DFT results

Ti2Al3 (P4/m) was studied in r²SCAN, where its bulk modulus B equals 119 GPa.

C3Ta2Zr2 (C2/m) was studied in a learned potential, harmonic, on a structure that the potential relaxed and DFT didn't, where its lowest Γ-point optical phonon frequency from a machine-learned potential (negative if imaginary) equals 132 1/cm, its MLIP highest zone-center phonon frequency without the non-analytical correction equals 716 1/cm, its lowest phonon frequency at cell-doubling wavevectors from a machine-learning potential (negative if imaginary) equals 76 1/cm, its MLIP minimum phonon frequency ω_min (negative if imaginary, otherwise 0) equals 0 1/cm, its maximum phonon frequency (machine-learning potential) equals 716 1/cm and its ⟨ω_ph⟩ (ML potential) equals 368 1/cm.

Hf5Sn2 (Ibam) was studied in r²SCAN+rVV10, where its total magnetic moment per atom equals 0.00 Bohr magnetons per atom.

Within r²SCAN, the (111) surface of NbMn (Pm-3m) (no spin) is found to have a surface formation energy of 3.31 J/m².

Within r²SCAN, Fe2Ni (Cmcm) is found to have a ΔE_f of -0.04 eV atom⁻¹.

Within isotropic Eliashberg theory in r²SCAN, In3Pt4Sr2 (Cmce) is found to have a superconducting critical temperature T_c from the isotropic Eliashberg equations of 0.2 K.

Ca3O9Sc4 (R32) was studied in r²SCAN, where its ΔE_f equals -3.55 eV atom⁻¹.

Ba3N2OZn (P4/mmm) was studied in r²SCAN, where its ε_elec from r2SCAN equals 5.75.

Within r²SCAN+U, tetragonal Cr2CuO4 (I41/amd) is found to have a computed band gap E_g of 0.13 eV.

The (210) face of Ag4O4STe (P213) was studied in r²SCAN, where its surface formation energy equals 0.42 J/m².

Within r²SCAN+rVV10, Nd2SiP (Cmcm) is found to have a bulk modulus B of 81 GPa.

The (130) surface of CsNdZnTe3 (Cmcm) was studied in r²SCAN+rVV10, where its surface formation energy equals 0.35 J/m².

Within r²SCAN, Na3FeO3 (P21/c) is found to have a total magnetic moment per atom of 0.00 Bohr magnetons per atom.

O9SnV3 (Cc) was studied in Boltzmann equation in the hybrid HSE06 (remark: without scattering by spins), where its HSE06 Boltzmann-transport lattice thermal conductivity anisotropy (highest/lowest direction) at 300 K equals 1.22, its lowest principal lattice thermal conductivity (LTC) at 300 K from an HSE06 phonon BTE calculation equals 1.15 W/(m K) and its orientation-averaged phonon thermal conductivity at 300 K calculated with the HSE06 hybrid functional equals 1.2 W/(m K).

Within r²SCAN, B6Co21Ge2 (Fm-3m) is found to have a bulk modulus B of 232 GPa.

Within r²SCAN, InLaO3 (P63cm) is found to have an aa component of the lattice thermal conductivity tensor at 300 K (BTE with r2SCAN force constants) of 11.69 W/(m K), a r2SCAN lattice thermal conductivity κ_L in the b direction at 300 K from the phonon Boltzmann equation of 11.69 W/(m K), a r2SCAN BTE lattice thermal conductivity along c at 300 K of 13.03 W/(m K), a mean free path above which phonons carry half of the heat at 300 K (Boltzmann transport, r²SCAN) of 159.0 nm, a directionally averaged lattice thermal conductivity κ_l at 300 K for a monoisotopic composition (Peierls–Boltzmann equation, r2SCAN) of 12.20 W/(m K) and a four-phonon (4ph) share of scattering among the phonons responsible for heat transport at 300 K from the Peierls–Boltzmann equation in r2SCAN of 6.1 %.

Within HSE, CaLa2O6Ti (P21/c) is found to have a total magnetic moment per atom of 0.00 Bohr magnetons per atom.

The (20-21) surface of BaPt (P63/mmc) was studied in r²SCAN+rVV10, where its work function equals 2.35 eV.

Within r²SCAN+rVV10, Ni3Sb2Te2 (Cm) is found to have an ω_p (E ∥ a) of 4.52 eV, a plasma frequency along the b axis of 4.89 eV, a c-axis plasma energy ħω_p of 4.32 eV and a maximum directional plasma frequency ω_p,max of 4.89 eV.

Within HSE, YBO3 (Cmcm) is found to have a κ_L along a at 300 K (HSE06, BTE) of 5.91 W/(m K), a κ_L along b at 300 K (BTE, HSE06) of 6.62 W/(m K), a c-axis κ_l at T = 300 K obtained by solving the BTE at the HSE06 level of 9.23 W/(m K), a thermal-conductivity-weighted median phonon mean free path at 300 K from HSE06 BTE calculations of 56.9 nm, an isotopically pure mean κ_L at 300 K (HSE06, BTE) of 7.28 W/(m K) and a τ_4ph⁻¹/τ_tot⁻¹ for heat-carrying phonons at T = 300 K (HSE06, Boltzmann equation) of 4.5 %.

Al10Fe2Lu (Cmcm) was studied in r²SCAN, where its spectral bandwidth of optical hyperbolicity equals 0.00 eV, its C* equals 1, its perceptual lightness L* equals 82, its red–green coordinate a* equals 1, its CIE 1976 colour parameter b* equals 0.0 and its minimum principal-axis plasma energy ħω_p,min equals 1.72 eV.

Within perturbation theory (r²SCAN), SSeW (Pnma) (temperature: 300, bands: hse06, carriers: holes, doping: 19) is found to have an AMSET input high-frequency relative permittivity of 11.1.

Within HSE, Ca2Hf7O16 (R-3) is found to have an average volume per atom of 12.2 Å^3/atom. When Ca2Hf7O16 (R-3) is measured, the volume is 12.21 Å³/atom (diffraction).

Within r²SCAN, BaBiPt2Sn (P21/m) is found to have a shear modulus G of 23 GPa and a Young's modulus of 63 GPa.

O3TiTl2 (Pnma) was studied in r²SCAN+U, where its total magnetic moment per atom equals 0.00 Bohr magnetons per atom.

The (310) face of C1b AuMnSn was studied in r²SCAN, where its work function equals 4.42 eV.

La4IrO7 (C2/m) was studied in r²SCAN, where its bulk modulus B equals 126 GPa.

FeLaMnSi2 (I-4m2) was studied in r²SCAN+DMFT at 600 K with a fixed double counting, paramagnetic, from the conductivity under 0.5 eV, where its DMFT plasma frequency from the optical conductivity below 0.5 eV equals 3.16 eV.

Within r²SCAN+U, Ag4Mn3O8 (R32) is found to have a ΔE_f of -1.22 eV atom⁻¹.

hexagonal perovskite RbMgH3 (P63/mmc) was studied in DD-r²SCANH with spin-orbit coupling, where its lowest direct band-to-band transition energy minus band gap in DD-r2SCANH equals 0.34 eV.

Within derived from AMSET without the carriers' screening of phonons (r²SCAN's bands fitted to HSE06's, with spin-orbit coupling), and from the phonons' Boltzmann equation (r²SCAN+rVV10), AlCuTe4Zn2 (I-42m) is found to have a peak p-type ZT at 900 K with the lattice thermal conductivity scaled from 300 K of 0.468.

Fe6InN2Zn (R-3m) was studied in Meep, on r²SCAN, where its image contrast of the mask's dense lines equals 94.0 % and its mask-induced best-focus difference between two pitches equals 9.0 nm.